{"formula": "LiCoPO4", "sg": "P21", "expt.": "LiCoPO4 (Pnma): optical gap 4.6 eV (powder, main absorption edge in diffuse reflectance)", "xc": "r2SCAN+U", "computed energy gap [eV]": 3.76}
{"formula": "Zr6Ta3Mo2C9", "sg": "I4/mmm", "case": "ISPIN = 1", "xc": "r2SCAN", "computed energy gap [eV]": 0.00}